tetradymite (Bi$_2$Te$_2$S) | strained cells' levels (r²SCAN, without spin-orbit coupling) | holes' deformation potential 4.6 eV
rhombohedral ordered MgTe$_{0.5}$Se$_{0.5}$ (R3m) | r²SCAN+rVV10 | lattice thermal conductivity along a at 300 K by the Boltzmann equation in r2SCAN 13.10 W/(m K) | lattice thermal conductivity along b at 300 K by the Boltzmann equation in r2SCAN 13.10 W/(m K) | lattice thermal conductivity along c at 300 K by the Boltzmann equation in r2SCAN 10.39 W/(m K) | free path beyond which half of the heat is carried at 300 K by the Boltzmann equation in r2SCAN 83.0 nm | mean lattice thermal conductivity with one isotope of each element at 300 K by the Boltzmann equation in r2SCAN 12.92 W/(m K) | share of the heat-carrying phonons' scattering that is by four-phonon collisions at 300 K by the Boltzmann equation in r2SCAN 15.9 %
rhombohedral Mn$_2$Co$_4$GaGe (R$\bar{3}$m) | r²SCAN | bulk modulus 204 GPa
zinc-blende ZnS (F-43m) | Boltzmann equation in r²SCAN | ratio of the best direction's lattice thermal conductivity to the worst's at 300 K by the Boltzmann equation in r2SCAN 1.00 | lattice thermal conductivity in its worst direction at 300 K by the Boltzmann equation in r2SCAN 35.96 W/(m K) | mean width of the phonons, as a share of their frequency, in r2SCAN at 300 K 1.8 % | mean lattice thermal conductivity at 300 K by the Boltzmann equation in r2SCAN 35.96 W/(m K); vs measured: thermal conductivity 27 W/(m K) (300 K)
trigonal MgCdTeS (P3m1) | perturbation theory (r²SCAN) | electronic permittivity, as AMSET was given it 5.5
rhombohedral ordered Ga$_{0.5}$Al$_{0.5}$Sb (R3m) | Boltzmann equation in r²SCAN | share of the lattice thermal conductivity that is tunnelling between modes at 300 K by the Boltzmann equation in r2SCAN 0.12 % | ratio of the lattice thermal conductivity in r2SCAN at 300 K in the best direction to that in the worst 1.09 | lattice thermal conductivity in r2SCAN at 300 K in the worst direction 38.54 W/(m K) | mean width of the phonons, as a share of their frequency, in r2SCAN at 300 K 0.4 % | mean lattice thermal conductivity at 300 K by the Boltzmann equation in r2SCAN 40.84 W/(m K)
spinel cadmium iron oxide (Fd$\bar{3}$m) | PBE0 | formation energy -1.6 eV/atom; vs measured: formation enthalpy -1069.8 kJ/mol
cubic Sm$_2$TlTe (Fm$\bar{3}$m) | HSE (remark: 4f levels left out) | theoretical band gap 0.0 eV
monoclinic HfTi$_3$N (Pm), (001) facet | r²SCAN | surface energy 2.4 J/m2
Ir5Sn7 (I4mm) | r²SCAN | volume 20 Å³/atom
tetragonal Ba$_3$IrO$_7$ (P4/mbm), (201) facet | r²SCAN | work function 5.1 eV
rhombohedral Na$_5$Ca$_2$ (R$\bar{3}$m), spin-orbit: if heavy | r²SCAN | resistivity at 300 K of a square wire 8 nm wide in r2SCAN, with any correction for spin-orbit coupling 23.2 μΩ cm
orthorhombic GeMoO$_4$ (Cmmm) | HSE | volume 10 Å³/atom
cubic Fe$_3$Pt (Fm$\bar{3}$m) | r²SCAN | largest atomic moment 3.15 μB | magnetisation 2.11 T | size of the spin polarisation at Fermi level 54 % | lead of parallel spins over the best other order 193 meV per magnetic atom; vs measured: Fe3Pt (Cu3Au type, Pm-3m): ordered moment 2.7 μB (for Fe, 4.2 K, atomically ordered), saturation moment per atom 2.24 μB (0 K, ordered state)
Sn3WO6 (P63) | r²SCAN+rVV10 | electrons' distance to the next band at their edge 0.09 eV | holes' least distance to the next band, among the states near their edge 0.02 eV | hole mass in the lightest direction 2.71 mₑ | hole mass in the heaviest direction 3.19 mₑ | distance from the holes' edge to the other spin's 0.00 eV | holes' distance to the next band at their edge 0.17 eV
tetragonal Ni$_3$RhAl$_4$ (P4/mmm), (103) facet, no spin | r²SCAN | surface energy 2.0 J/m2
monoclinic HgGa$_2$Se$_3$ (P2$_1$/m) | G0W0 with spin-orbit coupling | theoretical band gap 2.5 eV
orthorhombic calcium zirconium oxide (Pnma) | r²SCAN | static dielectric constant 38; vs measured: static permittivity 31 (commercial dielectric ceramic grade, microwave, about 4 GHz)
CuBe2GaTe4 (I-4) | r²SCAN+rVV10 | density 5.60 g/cm³ | energy above competing phases 13 meV/atom | cohesive energy 3.50 eV/atom
La4BiTe7 (P-42m), (101) surface | r²SCAN+rVV10 | surface energy 0.7 J/m2
Bi3Mo2SbO12 (P1) | HSE | theoretical least direct gap 3.02 eV
monoclinic ordered TiGe$_{0.25}$Si$_{0.75}$ (P2$_1$/m) | r²SCAN, quasi-harmonic to first order | mean linear thermal expansion at 300 K by r2SCAN 8.5 10⁻⁶/K | mean linear thermal expansion from 300 to 1000 K by r2SCAN 9.61 10⁻⁶/K | mean Grüneisen parameter at 300 K by r2SCAN 1.57 | thermal pressure coefficient at 300 K by r2SCAN 3.73 MPa/K
tetragonal MnAl$_3$ (I4/mmm) | GGA-PBEsol | largest spin polarisation along any direction of a current that phonons alone scatter 0.00 % | size of the mean spin polarisation of a current that phonons alone scatter 0.00 % | phonon-limited resistivity at 300 K along the best direction 27.40 μΩ cm
LiEr6S8 (Fm-3m) | r²SCAN | phonon-limited resistivity at 300 K along the best direction in r2SCAN 21.92 μΩ cm